First-principles data

Task: estimate the an optimally tuned hybrid with spin-orbit coupling result for tetragonal BaTiO3 (on the r2SCAN structure).
Answer: theoretical least direct gap 3.93 eV
As measured, BaTiO3 (P4mm) has a smallest direct gap of 3.05 eV (tetragonal, single crystal, 298 K, from k^2 extrapolation, optical absorption edge).

Q: What does BLYP give for zinc-blende CdS?
A: The theoretical least direct gap is 0.84 eV.
In the lab, it shows a band gap of 2.42 eV (sphalerite, 298 K).

Task: estimate the MS2 result for ReCl3 (No. 166) (remark: it relaxed far from the starting structure).
Answer: theoretical least direct gap 1.20 eV

Task: estimate the HSE06+D3 result for orthoferrite TbFeO3 (remark: 4f levels left out).
Answer: theoretical least direct gap 3.62 eV

Q: What does B3LYP give for Cd4P2I3 (No. 61) (on the r2SCAN+rVV10 structure)?
A: The theoretical least direct gap is 2.69 eV.

Task: estimate the an optimally tuned hybrid result for SmScO3 (Pnma) (on the r2SCAN structure) (remark: 4f levels left out).
Answer: theoretical least direct gap 6.92 eV
When SmScO3 (Pnma) is measured, the band gap is 5.55 eV (film, ellipsometry).

Q: What does HSE give for ZrS3 (No. 11)?
A: The theoretical least direct gap is 2.00 eV.
In the lab, it shows a smallest direct gap of 2.57 eV (ZrSe3 type, single crystal, E perpendicular to b, optical absorption).

Q: What does MS2 give for brucite Mg(OH)2 (P-3m1)?
A: The theoretical least direct gap is 4.87 eV.

Task: estimate the MS2 result for CuAl2O4 spinel.
Answer: theoretical least direct gap 0.95 eV

Q: What does r²SCAN0 give for NiPS3 (No. 12)?
A: The theoretical least direct gap is 4.45 eV.
In experiments on NiPS3 (C2/m), the band gap is 1.6 eV.

Q: What does r²SCAN0 give for Sm-211 (BaSm2CuO5) (remark: 4f levels left out)?
A: The theoretical least direct gap is 5.20 eV.

Q: What does PBE0 give for pyrite-type NiSe2 (Pa-3)?
A: The theoretical least direct gap is 2.61 eV.

Task: estimate the r²SCAN0 result for Ba2CuTeO6 (No. 12) (on the r2SCAN structure).
Answer: theoretical least direct gap 4.98 eV

Task: estimate the PBE0 result for Cs2ZnGe3Te8 (No. 19) (on the r2SCAN+rVV10 structure).
Answer: theoretical least direct gap 1.79 eV
Experimentally, it has a band gap of 1.07 eV (orthorhombic).

Task: estimate the HSE06 with spin-orbit coupling result for pyrite-type ZnS2 (on the r2SCAN structure).
Answer: theoretical least direct gap 2.86 eV

Q: What does B3LYP give for Cs2W3O9(TeO3) (No. 173)?
A: The theoretical least direct gap is 4.52 eV.